Computed values

* HfTaC2 in P4/nmm: r2SCAN cell volume per atom 11.7 Å^3/atom
* Ba₆CaNi₂W₃O₁₈ in No. 164: r2SCAN cell volume per atom 14.1 Å^3/atom
* BaHfN2 in P4/nmm: r2SCAN cell volume per atom 17.9 Å^3/atom
* MgAlBO₄ in No. 82: r2SCAN cell volume per atom 10.1 Å^3/atom; vs expt.: MgAlBO4 (Pnma): volume 8.66 Å³/atom (diffraction)
* TlIr₂O₄ in No. 59, ISPIN = 1: r2SCAN cell volume per atom 15.6 Å^3/atom
* rhombohedral perovskite BaCeO₃: r2SCAN+U cell volume per atom 17.2 Å^3/atom; vs expt.: volume 17.32 Å³/atom (diffraction)
* MgIn10Se10S6 in Pnnm: r2SCAN+rVV10 cell volume per atom 24.9 Å^3/atom
* Cs₃K(SO₄)Te in No. 31: HSE06 cell volume per atom 29.5 Å^3/atom
* Ba₆ZrTi₄TaN₁₂ in No. 11: r2SCAN cell volume per atom 16.5 Å^3/atom
* LiFeO₂ in No. 33: HSE06 cell volume per atom 11.1 Å^3/atom
* La₂AuSb₄ in No. 115: r2SCAN cell volume per atom 29.3 Å^3/atom
* CsZr₃InBi₄ in No. 191: r2SCAN+rVV10 cell volume per atom 33.6 Å^3/atom
* YCuS₂ in No. 62: r2SCAN+rVV10 cell volume per atom 20.5 Å^3/atom; vs expt.: volume 21.06 Å³/atom (diffraction)
* NaLi2Sb in Fm-3m: r2SCAN+rVV10 cell volume per atom 19.4 Å^3/atom
* CuMgGaSe₃ in No. 9: rev-vdW-DF2 cell volume per atom 23.7 Å^3/atom
* CuIn₁₁W₁₂O₄₈ in No. 12: r2SCAN+U cell volume per atom 12.0 Å^3/atom
* MgTiPt₂Sb₂ in No. 122: r2SCAN+rVV10 cell volume per atom 20.1 Å^3/atom
* Ti₂TaN₃ in No. 71: r2SCAN cell volume per atom 9.9 Å^3/atom
* K₂FeGeSi₂O₉ in No. 2: r2SCAN+U cell volume per atom 13.0 Å^3/atom
* CaLuSi₂ in No. 59: r2SCAN cell volume per atom 21.6 Å^3/atom
* ScPt5Ge in P4/mmm: r2SCAN cell volume per atom 16.1 Å^3/atom
* ZrGa₃ in No. 221: revTPSS cell volume per atom 16.8 Å^3/atom; vs expt.: ZrGa3 (I4/mmm): volume 17.21 Å³/atom (diffraction)
* Th3As5S in C2/m: r2SCAN cell volume per atom 23.8 Å^3/atom
* Co₃PtO in No. 166: r2SCAN cell volume per atom 11.6 Å^3/atom